DFT results

With r²SCAN, we obtain for a neutral iron vacancy defect (Vac(Fe)) in CuFe3Sb12 (R-3) (cell size N_atoms = 32) (remark: doubtful) a mean outward shift of the defect site's first shell of neighbours of -0.030 Å and a largest shift of a host atom of 0.126 Å.

With r²SCAN, we obtain for YIrSn (Pnma) a lattice constant a of 6.987 Å, a lattice constant b of 4.555 Å, a lattice constant c of 7.993 Å, a density of 10.44 g/cm³, a mean distance to the nearest neighbour of 2.762 Å and a shortest distance between two atoms of 2.688 Å. Measurements on YIrSn (Pnma) find a = 6.936, b = 4.516, c = 7.968 Å (Guinier powder X-ray diffraction, on the paper's own axes).

Calculations on an aluminum substitutional on carbon (Al(C)) (site 3 of 4) in AgC4NH3I (P-1) (1 in every 16 substituted) with rVV10 yield a net spin moment of the cell of 1 μB and a largest spin moment on one atom of 0.171 μB.

With HSE, we obtain for PbSn2Ge2STe4 (P1) a median energy of the optical transitions of 2.354 eV.

With GGA-PBEsol, we obtain for AlCsC2O6 (P-1) (remark: doubtful: it relaxed to a cell whose proportions differ from the given one's by over 8%) a volume of 13.0 Å³ per atom.

With DFT-LDA, we obtain for dimagnesium silicide (Mg2Si) (Pnma) a density of states within about 0.4 eV of the Fermi level of 0.212 states/eV per atom.

Calculations on CuCoFe2N (P4/mmm) with GGA-PBEsol yield a density of states within about 0.4 eV of the Fermi level of 0.981 states/eV per atom, a spin polarisation near the Fermi level of -24.03 % and a largest spin moment on one atom of 1.730 μB.

With HSE, we obtain for Ba3SiS3O2 (Cmm2) a calculated band gap of 3.83 eV.

With GGA-PBEsol, we obtain for ZnMgAlSbO6 (R3) a mean electronic relative permittivity of 4.006, a long-wavelength refractive index (mean over directions) of 2.002 and a birefringence (extraordinary less ordinary index) of -0.014.

Calculations on the (100) surface of YOs2Si2 (I4/mmm) (4.1 Å film) with r²SCAN yield a work function of 4.49 eV.

With GGA-PBEsol, we obtain for In2GeTe (I-42d) an elastic constant C44 of 25.07 GPa, a Poisson's ratio (Hill average) of 0.302, a longitudinal speed of sound in a polycrystal of 3.487 km/s, a transverse speed of sound in a polycrystal of 1.857 km/s and an elastic Debye temperature of 194.1 K.

With HSE, we obtain for HfCu2Rb2Te4 (C2/m) a density of states within about 0.4 eV of the Fermi level of 0.045 states/eV per atom.

With GGA-PBEsol, we obtain for NiCo2Ir(11-20) (P-6m2) (5.2 Å slab) a surface energy of 2.92 J/m².

With GGA-PBEsol, we obtain for a (10-10)-oriented film of Mn2Ge (thickness t ≈ 14 Å) a work function of 4.38 eV.

Calculations on ordered In0.75Al0.25As (P3m1) with r²SCAN yield a lattice constant a of 4.231 Å and a lattice constant c of 13.94 Å.

Calculations on BeRbCl3 (Cmc21) with DFT-LDA yield an electron effective mass of 0.44 electron masses.